First-principles data

- SnSi11 (space group Cm): RPBE (remark: doubtful: it includes the strain energy of another functional's geometry) formation energy 0.08 eV per atom
- AlNi2O4 (space group Fd-3m): AM05 density of states within about 0.4 eV of the Fermi level 0.517 states/eV per atom, spin polarisation near the Fermi level 76.24 %, largest spin moment on one atom 1.136 μB
- AlGa2ScO6 (space group Cm): HSE06 hybrid DFT calculated band gap 4.42 eV
- TaWN2 (space group Pmm2), +3% biaxial strain in the (100) plane: PET-OMat-S (machine-learned potential) volume 11.1 Å³ per atom
- BN (space group P-6m2): GW (G0W0@PBE) calculated band gap 5.80 eV; vs experimental value: optical gap = 6.04 eV (deep-UV cryogenic micro-photoluminescence of the exciton)
- GeO, 2D sheet: DFT (PBE) electron affinity 3.31 eV
- PbBeF4 (space group Pnma), at 2 GPa: HSE06@PBE calculated smallest direct gap 6.569 eV
- Sn2Hg3Se2Te3 (space group I4mm), at 2 GPa: DFT (PBE) density of states within about 0.2 eV of the Fermi level 0.391 states/eV per atom
- tetragonal SrC2 (space group I4/mmm), +3% uniaxial strain along [110], other dimensions held: PBEsol+D4 calculated band gap 1.48 eV
- Li4Mg (space group C2/m), +3% biaxial strain in the (001) plane: PBE+D3(BJ) density of states within about 0.2 eV of the Fermi level 0.501 states/eV per atom
- Sn5Fe5Ti4Sc (space group R3m): DFT (PBE) volume 18.8 Å³ per atom
- Sn2Cd2S3Te (space group Pmmm), at 1 GPa: DFT (PBE) longest distance from Te to its first shell of neighbours 2.998 Å, change in volume -1.743 %